Computed values

At the DFT (r2SCAN) level, CaPt3ZnAl (space group P2/m) shows a formation energy of -0.90 eV per atom.
According to DFT (r2SCAN), K4AuBr2Cl (space group P2/m) (at the lattice parameters of Rb4AuBr2Cl) has a calculated band gap of 3.59 eV.
At the SCAN level, beryllium telluride (space group F-43m) (uniaxial strain ∥ [001]: -1%) shows a calculated smallest direct gap of 3.928 eV. When unstrained BeTe (F-43m) is measured, the smallest direct gap is 4.1 eV (298 K).
According to PET-OMat-S (machine-learned potential), Ta2PtTi3 (space group R-3m) has an elastic constant C44 of 87.74 GPa, a Poisson's ratio (Hill average) of 0.303, a longitudinal speed of sound in a polycrystal of 4.639 km/s, a transverse speed of sound in a polycrystal of 2.467 km/s and an elastic Debye temperature of 319.4 K.
According to DFT (r2SCAN), CaVO2H (space group P4/mmm) (remark: not the ground state; doubtful) has a lowest optical phonon at the zone centre (negative if imaginary) of 159.6 cm⁻¹.
At the DFT (PBEsol) level, Ru2Pt (space group C2/c) shows an electron-phonon coupling constant λ of 0.497 and an electrons' mean free path at 300 K of 4.469 nm.
At the HISS+SOC level, BaBi2ZrO6 (space group R-3) (at 3 GPa) shows a calculated band gap of 3.96 eV.
At the DFT (PBEsol) level, ordered Cd0.5Zn0.5Se (space group Pmc2_1) shows a lowest optical phonon at the zone centre (negative if imaginary) of 35.78 cm⁻¹.
At the DFT (r2SCAN) level, PbSi7 (space group Cm) shows a mean distance from the Pb site to its 4 nearest neighbours of 2.598 Å.
At the DFT (PBEsol) level, Na2Ni3Se4 (space group Fmmm) shows a volume of 19.5 Å³ per atom.
At the PBEsol+DMFT level, YRh3Sn2 (space group P6mm) shows a largest lasting moment of a d shell in the paramagnet of 0.040 μB, a largest instantaneous moment of a d shell of 1.147 μB and a mass enhancement of the quasiparticles of 1.078.
According to DFT (PBEsol), InAl2PAs2 (space group I-4m2) has an elastic constant C13 of 54.80 GPa, an elastic constant C33 of 99.54 GPa, an elastic constant C44 of 45.97 GPa, a Poisson's ratio (Hill average) of 0.284, a Vickers hardness (empirical estimate) of 5.398 GPa and a longitudinal speed of sound in a polycrystal of 5.382 km/s.
At the DFT-LDA level, TaB2 (space group Pmmn) shows a volume of 10.1 Å³ per atom. Measurements on TaB2 (P6/mmm) find a volume of 8.81 Å³/atom (diffraction).
According to BEEF-vdW, WGeSi (space group I4mm) has a volume of 14.5 Å³ per atom.
At the PET-OMat-S (machine-learned potential) level, Sc2Zr2BiSb (space group I4mm) shows an elastic constant C44 of 28.40 GPa, a Poisson's ratio (Hill average) of 0.332, a longitudinal speed of sound in a polycrystal of 4.123 km/s, a transverse speed of sound in a polycrystal of 2.070 km/s and an elastic Debye temperature of 240.3 K.
According to PET-MAD-S 1.6 (machine-learned potential), Sr2RuGa (space group R3m) has a volume of 32.5 Å³ per atom.